Simulation summary

| Compound | Symmetry | Theory | Cell volume per atom [Å³ per atom] | experiment |
|---|---|---|---|---|
| Ni$_3$Fe$_6$RuIr$_2$ | Cmmm | GGA-PBEsol | 11.7 | - |
| ordered Ba$_{0.25}$Sr$_{0.75}$Si$_2$ | R32 | r2SCAN+rVV10 | 23.6 | - |
| BaSrPb2O6 | Imm2 | GGA-PBEsol | 15.2 | - |
| MoHfN$_2$ | P$\bar{6}$m2 | MACE-MPA-0 (machine-learned potential) | 12.4 | - |
| HfTa2C3 | Immm | GGA-PBE | 11.6 | - |
| WMoP2As2 | P1 | MACE-MPA-0 (machine-learned potential) | 15.9 | - |
| In3Ga3As2PSb3 | Pm | SevenNet-0 (machine-learned potential) | 29.3 | - |
| Zn$_4$BeSe$_5$ | I$\bar{4}$m2 | PET-OMat-S (machine-learned potential) | 22.3 | - |
| rock-salt SnTe | Fm-3m | GGA-PBEsol | 31.1 | volume = 31.55 Å³/atom (diffraction) |
| Al$_6$NiCo$_2$Ru$_3$ | P$\bar{3}$m1 | GGA-PBEsol | 12.3 | - |
| Sn$_3$RbCs$_2$I$_9$ | P$\bar{3}$m1 | GGA-PBE | 49.4 | - |
| BaCaHf₂O₆ | I-42m | r2SCAN+D3(BJ)-ATM | 13.6 | - |